Calculated properties

GeSbSe3 (R-3), +1% uniaxial strain along [1-100], other dimensions held; PET-OMat-S+D3(BJ) (machine-learned potential) (remark: without LO-TO splitting); highest Γ-point phonon frequency 305 cm^-1
NbCuO$_3$ (C2/m), +1% isotropic strain within the (001) plane; MACE-MPA-0+D3(BJ) (machine-learned potential); volume per atom 14.0 Å3/atom [measured: unstrained NbCuO3 (C2/m): volume = 13.54 Å³/atom (diffraction)]
Nb$_4$SeS$_3$ (P$\bar{6}$m2); GGA-PBEsol; C$_{33}$ 366.8 GPa; C$_{44}$ 124.3 GPa; highest Γ-point phonon frequency of the simulation cell 379.5 cm^-1; energy relative to the composition-weighted average of NbS and NbSe in their P$\bar{6}$m2 forms -2.567 meV atom⁻¹; VRH Poisson's ratio 0.270; polycrystalline longitudinal elastic wave velocity v$_l$ 6.628 km s⁻¹
CrAs2 (C2/m), +4.5% uniaxial strain along [001], other dimensions held; PET-OMat-S (machine-learned potential) (remark: without LO-TO splitting); highest Γ-point phonon frequency 315 cm^-1
RhCu5 (P4/mmm); r2SCAN+SOC; calculated bandgap energy 0.00 eV
MgBi2 (I4122); GGA-PBEsol; volume per atom 32.5 Å3/atom
CdMg$_2$Te$_3$ (Cmc2$_1$); HSE; volume per atom 34.2 Å3/atom
ZnRuBa$_2$O$_6$ (Fm$\bar{3}$m), +2% [111] uniaxial strain; r²SCAN (remark: not the ground state); density of states N(E) averaged over approximately E$_F$ ± 0.2 eV 0.504 states/eV per atom; electron spin polarization in an energy window around E$_F$ 100 %; highest spin magnetic moment among all atomic sites 1.194 μB; strain energy 3.299 meV atom⁻¹; longitudinal stress in uniaxial tension (+) or compression (−) 3.995 GPa
KAgPo (P4/nmm); PBEsol+D3(BJ)-ATM+SOC (remark: without LO-TO splitting); highest Γ-point phonon frequency 137 cm^-1
Cu$_2$Ni (I4/mmm), at the lattice parameters of PdCu$_2$; r2SCAN+rVV10; density of states N(E) averaged over approximately E$_F$ ± 0.2 eV 0.526 states/eV per atom; average band velocity magnitude at E$_F$ 4.608 10⁵ m/s
IrBa$_2$ (P6$_3$mc); r²SCAN; out-of-plane (c-axis) ρλ product 24.55 10⁻¹⁶ Ω m²
Sn$_2$Si$_3$ (Cm), at the lattice parameters of Ge$_2$Si$_3$; r²SCAN; density of states N(E) averaged over approximately E$_F$ ± 0.2 eV 0.068 states/eV per atom
Re$_3$Si (Pm$\bar{3}$n); PET-OMat-S (machine-learned potential) (remark: without LO-TO splitting); highest Γ-point phonon frequency 264 cm^-1
PdNiPt$_8$ (P4/m), +0.8% isotropic strain within the (001) plane; HSEsol; density of states N(E) averaged over approximately E$_F$ ± 0.2 eV 0.528 states/eV per atom; electron spin polarization in an energy window around E$_F$ -29.57 %; highest spin magnetic moment among all atomic sites 1.435 μB
CuNiIr (I4mm), pressurized to 5 GPa; PET-OMat-S (machine-learned potential); lowest optical-branch frequency at the BZ center (negative for an imaginary mode) 141.9 cm^-1
monoclinic Cd3AsBr2Cl (Pm, No. 6), keeping the Cd3SbBr2Cl lattice; PET-OMAD-S (machine-learned potential); lowest optical-branch frequency at the BZ center (negative for an imaginary mode) 32.94 cm^-1
MgB$_2$C$_2$ (Pnnm), pressurized to 5 GPa; GGA-PBEsol; lowest optical-branch frequency at the BZ center (negative for an imaginary mode) 154.1 cm^-1; average κ$_L$ at 300 K 52.88 W/(m·K); mean κ$_{lat}$ of the monoisotopic crystal at T = 300 K 59.63 W/(m·K)
Nb$_2$C (P$\bar{3}$m1), -3.6% [0001] uniaxial strain; MS1; volume per atom 13.7 Å3/atom
Sr2Bi2O7 (Imma); r²SCAN; volume per atom 15.2 Å3/atom
W2TaNbC4 (Pmmm); GGA-PBEsol; bulk elastic modulus 360 GPa
Mg$_2$Hg$_2$Se$_3$Te (P$\bar{4}$m2), -0.8% isotropic strain within the (100) plane; GGA-PBEsol; calculated bandgap energy 0.17 eV
Sn$_3$CuBa (I4mm); r²SCAN; phonon-limited basal-plane resistivity at 300 K 12.18 μΩ cm; e-ph resistivity at 300 K (I ∥ c) 78.11 μΩ cm; electron-phonon coupling parameter 0.303; average distance an electron travels between collisions at 300 K 13.86 nm
rhombohedral BN, +1% [11$\bar{2}$0] uniaxial strain; r2SCAN+rVV10; volume per atom 8.8 Å3/atom [measured: unstrained BN (F-43m): volume = 5.91 Å³/atom (diffraction)]
ZnCd3S2Te2 (Cm); GGA-PBEsol; volume per atom 27.4 Å3/atom